DFT results

compound, space group, case, measured, method, remark, result
FeBa₂F₆, I4/mmm, spins alternating (101) planes, -, PBEsol, -, mean atomic volume 15.1 Å³/atom
GdCoPbSi2, Aem2, at 5 GPa, -, PBEsol, -, unit-cell edge length a 6.161 angstrom; b lattice parameter 6.011 angstrom; lattice parameter c 9.558 angstrom; density 8.999 g/cm^3; mean nearest-neighbour distance 2.377 angstrom; minimum first-shell distance around Gd 2.866 angstrom
Mn₂SiGe, P2₁, -, "MnSi0.5Ge0.5 (alloy, B20 cubic chiral, P213): saturation moment per atom 0.5 μB (high-field magnetization)", HISS, -, magnetic moment per atom 1.96 Bohr magnetons per atom
WSTe, P2/m, on the lattice of TiSTe, -, LDA, -, electronic density of states near the Fermi level (within about 0.2 eV) 0.488 states/eV per atom
iron disilicide, C2/m, -, -, PBEsol+SOC, -, electronic density of states near the Fermi level (within about 0.2 eV) 0.412 states/eV per atom
Ga₄FeSc₂Ge₂, I4/mmm, -, -, PBEsol+SOC, -, electronic density of states near the Fermi level (within about 0.2 eV) 0.392 states/eV per atom
CoCr₃Mn, I4mm, -, -, r2SCAN, doubtful, magnetic moment per atom 0.38 Bohr magnetons per atom
MnPb₂O₃, P3̄m1, -, -, rMS-RPBEl, -, largest local magnetic moment (spin contribution) 3.837 μ_B